QSGW predicts that BiTeCl (bismuth tellurochloride) in P6₃mc, no. 186 (r2SCAN+rVV10 optimized structure) has a calculated band gap of 2.3 eV. Experiment gives BiTeCl (P63mc) a band gap of 0.77 eV (an absorption edge that doping may raise slightly, at 5 K, by infrared transmission, on thin flakes).
HISS gives zinc-blende copper(I) chloride in F4̄3m, no. 216 (based on the r2SCAN crystal structure) a calculated band gap of 3.1 eV. In experiments on it, the band gap is 3.3 eV (at the zone centre).